Computed values

## AlAg (112̄0) [P6̄m2], slab thickness = 8.8 Å
GGA-PBEsol results
mean nearest-neighbor separation: 2.676 angstrom
distance between the top and bottom atomic planes of the slab: 7.153 angstrom
minimum interatomic distance: 2.639 angstrom

## Se5S [C2]
PBE+D3(BJ) results
remark: doubtful
average high-frequency dielectric constant: 16.91
directionally averaged long-wavelength refractive index: 4.112

## Mo₂S₃Te [P3m1], V_S⁰ defect (site 3 of 3), simulation box of 24 atoms
HSEsol results
remark: doubtful: the step to a band edge, which was taken from another method's bands, may not hold here
calculated E_LUMO − E_HOMO: 0.000 eV

## thortveitite-type In₂Ge₂O₇ (110), slab thickness = 5.2 Å
vdW-DF2 results
remark: doubtful: it includes the strain energy of another functional's geometry
surface energy per unit area: 0.77 J/m^2

## AlGaIn₂N₄ [I4̄], V_In⁰ defect (site 1 of 2), 32-atom supercell at +1.5% (001) epitaxial strain
LAK results
net magnetic moment of the simulation cell (spin only): 1 Bohr magnetons
max. atomic spin moment m_s: 0.189 Bohr magnetons

## Cd₄MgSe₅ (100) [I4̄m2], slab thickness = 4.3 Å
MACE-MPA-0 (machine-learned potential) results
surface energy per unit area: 0.24 J/m^2

## Ti₃CN₂ [P3̄m1], B_N defect, 5.56% B-doped
GGA-PBE results
DOS within ~0.4 eV of E_F: 0.350 states/eV per atom

## full-Heusler CrCo₂Si (110), slab thickness = 8.0 Å
GGA-PBE results
mean nearest-neighbor separation: 2.357 angstrom
distance between the top and bottom atomic planes of the slab: 6.232 angstrom
minimum interatomic distance: 2.267 angstrom

## LaBi3Sc2Al2O12 [P-4]
SevenNet-0 (machine-learned potential) results
maximum phonon frequency at Γ (simulation cell): 707.5 cm⁻¹

## Ni2CuAl [Pmm2], (110) surface, 6.2 Å film
r²SCAN results
remark: doubtful: it includes the strain energy of another functional's geometry
surface energy per unit area: 1.63 J/m^2

## Ni₆CoMn [P4/mmm]
GGA-PBEsol results
mean atomic volume: 10.6 Å³ per atom

## chalcopyrite AgGaSe2 [I-42d]
SCAN results
calculated lowest direct bandgap: 0.661 eV
measured: band gap 1.8 eV (chalcopyrite, 298 K, direct)

## Al₄As₃Sb [P3m1], V_As⁰ defect (site 3 of 3), 32-atom supercell, elemental reference states
GGA-PBEsol results
defect formation energy: 3.38 eV

## InGaP2 [Pmn21]
GGA-PBEsol results
D_calc: 4.528 g/cm3
mean nearest-neighbor separation: 2.396 angstrom
lattice parameter along the a axis: 3.989 angstrom
unit-cell parameter b: 8.020 angstrom
length of lattice vector c: 5.650 angstrom
average bond length from Ga to its 4 closest atoms: 2.375 angstrom

## GeSe₂ [I4̄2d]
GGA-PBE results
lattice parameter along the a axis: 6.042 angstrom
length of lattice vector c: 9.651 angstrom
D_calc: 4.347 g/cm3
mean nearest-neighbor separation: 2.402 angstrom
minimum interatomic distance: 2.402 angstrom
measured: a = 5.731, c = 9.691 Å (powder X-ray diffraction); GeSe2 (amorphous): density 4.22 g/cm³

## TlCsO [P1̄]
GGA-PBEsol results
maximum phonon frequency at Γ (simulation cell): 357.9 cm⁻¹

## ZnMg₂CdSe₄ [P4̄2m]
PBEsol+D3(BJ) results
orientationally averaged effective hole mass (harmonic average): 0.332 m_e

## MoSSe [P3̄m1]
rev-vdW-DF2 results
remark: doubtful: it includes the strain energy of another functional's geometry
enthalpy of formation: -0.85 eV atom⁻¹

## α-LiAlO2 [R-3m], (11-20) surface, 7.1 Å film
PBE+D3(BJ) results
electron affinity χ: 2.40 eV

## NbPSe (100) [Immm], slab thickness = 5.1 Å
GGA-PBEsol results
electron work function: 4.55 eV

## VTl₂CS (112̄0) [P6̄m2], slab thickness = 5.1 Å
LDA results
remark: doubtful
magnetic moment per atom: 0.19 Bohr magnetons per atom

## PbSiSe₃ [R3m], Ga_Pb defect, 14.3% Ga-doped
rev-vdW-DF2 results
DOS within ~0.4 eV of E_F: 0.181 states/eV per atom

## WHfN₂ [P6̄m2]
revPBE results
DOS within ~0.2 eV of E_F: 0.163 states/eV per atom
average electron speed at the Fermi level: 2.637 10⁵ m/s

## Co₃Hf₃Ge₂Si [P6̄]
GGA-PBEsol results
calculated band gap: 0.00 eV